Computed values

Calculations on alpha-Ti3C2Si with vdW-DF2 yield an atomic volume of 12.7 Å³/atom. In experiments on it, the volume is 12.06 Å³/atom (diffraction).